Simulation summary

Zn2Al (Fm-3m) by r2SCAN → density 4.947 g/cm³, mean distance to the nearest neighbour 2.581 Å, lattice constant a 5.961 Å, mean distance from the Zn site to its 4 nearest neighbours 2.581 Å
YAgAu2 (P4/mmm), lattice fixed to that of YRhAu2 by HSE06 → density of states within about 0.2 eV of the Fermi level 0.489 states/eV per atom, mean Fermi velocity 6.694 10⁵ m/s
CaCu2In (Pmma) by HSE06 → calculated band gap 0.00 eV
Cr3N (P-6m2) by HISS (remark: doubtful; without LO-TO splitting) → highest zone-center phonon 509 cm⁻¹
CsIn4I5 (I4/m) by LDA → volume 40.8 Å³ per atom
LaAlSi2 (P-3m1) by PBEsol (remark: without LO-TO splitting) → highest zone-center phonon 382 cm⁻¹
SnS2 (I-42d) by PBEsol → formation energy -0.33 eV per atom; vs experiment: SnS2 (P-3m1): formation enthalpy -153.5 kJ/mol (298 K)
MnS2 (R-3m) by vdW-DF-cx (remark: without LO-TO splitting) → highest zone-center phonon 357 cm⁻¹; vs experiment: MnS2 (pyrite, Pa-3): highest zone-centre phonon 480 cm⁻¹ (powder, Raman scattering in diamond anvil cell)
Ba3Y4O9 (R3) by evGW@r2SCAN → calculated band gap 5.15 eV; vs experiment: band gap 5.59 eV (powder, diffuse reflectance)
TaCoIrAl (Pmmm), lattice fixed to that of TaRuIrAl by MACE-MPA-0 (machine-learned potential) → lowest optical phonon at the zone centre (negative if imaginary) 39.54 cm⁻¹
RuPt (P4/mmm), shear strain of +2.25% between the [100] and [001] directions by PET-OMAD-S (machine-learned potential) → lowest optical phonon at the zone centre (negative if imaginary) 157.4 cm⁻¹
SrPtMg2Si (I4mm) by PBEsol → resistivity times mean free path, ρλ (in the basal plane) 24.76 10⁻¹⁶ Ω m², resistivity times mean free path, ρλ (along c) 10.53 10⁻¹⁶ Ω m², Poisson's ratio (Hill average) 0.303, longitudinal speed of sound in a polycrystal 4.319 km/s, transverse speed of sound in a polycrystal 2.296 km/s, elastic Debye temperature 273.6 K